DFT results

Crystal & Symmetry & Method & Volume [Å³ per atom] & measured \\
\hline
TaGa2Ge2 & Pn-3m & DFT-r2SCAN & 21 & - \\
hexagonal Cu2Bi2Se5 & #194 & r2SCAN+rVV10 & 25 & - \\
Fe2TiO5 & Cmc21 & r2SCAN+U & 16 & Fe2TiO5 (C2/c): volume 10.43 Å³/atom (diffraction) \\
tetragonal NiLa4Sb5 & #129 & r2SCAN+rVV10 & 31 & - \\